DFT results

PdNa$_{2}$H$_{6}$ (Fm$\bar{3}$m) by r2SCAN => mean atomic volume 10.7 Å3/atom
MgHg$_{4}$S$_{5}$ (R$\bar{3}$m) by HSE06 => mean atomic volume 20.3 Å3/atom
AlInBP$_{3}$ (Cm), [010] axis strained uniaxially by +2.4% by r2SCAN => mean atomic volume 18.9 Å3/atom
B1 calcium oxide, P = 8 GPa by HSE06 => mean atomic volume 13.0 Å3/atom [expt.: CaO (Fm-3m) at ambient pressure: volume 13.97 Å³/atom (293 K, diffraction)]
Al$_{2}$WVNb$_{2}$ (C2/m) by HSE12s+SOC => mean atomic volume 15.9 Å3/atom
PbHg$_{2}$SSe$_{2}$ (P3m1) by HSE06 => mean atomic volume 31.4 Å3/atom
BeCd$_{2}$S$_{2}$Te (P3m1) by HSE06 => mean atomic volume 24.6 Å3/atom
MgZnO2 (P4/mmm), -3% uniaxial strain along [110] by BEEF-vdW => mean atomic volume 9.9 Å3/atom
η-manganese(II) nitride (I4/mmm), +1.5% equibiaxial strain in (001) by r²SCAN+rVV10 => mean atomic volume 10.7 Å3/atom
InBa$_{3}$O (Pm$\bar{3}$m), +2% equibiaxial strain in (001) by PBEsol => mean atomic volume 32.5 Å3/atom
AlGa$_{3}$N$_{2}$P$_{2}$ (P3m1) by PET-OMat-S (machine-learned potential) => mean atomic volume 15.8 Å3/atom
RhIrCa$_{2}$N$_{2}$ (Pmmm) by r²SCAN+SOC => mean atomic volume 16.2 Å3/atom
BiSBr (bismuth sulfobromide) (P2$_{1}$/m) by rVV10 => mean atomic volume 30.7 Å3/atom [expt.: BiSBr (Pnma): volume 26.00 Å³/atom (diffraction)]
AlGaPSb (I2$_{1}$2$_{1}$2$_{1}$) by r²SCAN+SOC => mean atomic volume 24.5 Å3/atom
Zr$_{2}$LaBaO$_{6}$ (P4/mmm) by r2SCAN => mean atomic volume 14.6 Å3/atom
AgCsO$_{2}$ (Pmmm) by N12 => mean atomic volume 19.7 Å3/atom
SnScY (P4/nmm) by LDA => mean atomic volume 24.7 Å3/atom
GaP (gallium phosphide) (P$\bar{6}$m2) by PET-OMAD-S (machine-learned potential) => mean atomic volume 17.1 Å3/atom [expt.: GaP (F-43m): volume 20.24 Å³/atom (diffraction)]
Zn$_{2}$BeSeTe$_{2}$ (P3m1) by PBEsol+D3 => mean atomic volume 23.4 Å3/atom
Nb$_{2}$SrS$_{6}$ (C2/m) by r2SCAN => mean atomic volume 25.8 Å3/atom
AlCuMg (Imma) by PBEsol => mean atomic volume 15.5 Å3/atom
MoPt3Zn2 (P4/mmm) by r2SCAN => mean atomic volume 14.5 Å3/atom
Cd$_{2}$OSe (P3m1), P = 1 GPa by PBEsol => mean atomic volume 21.2 Å3/atom
CuAgLaY (F$\bar{4}$3m) by r²SCAN+SOC => mean atomic volume 24.4 Å3/atom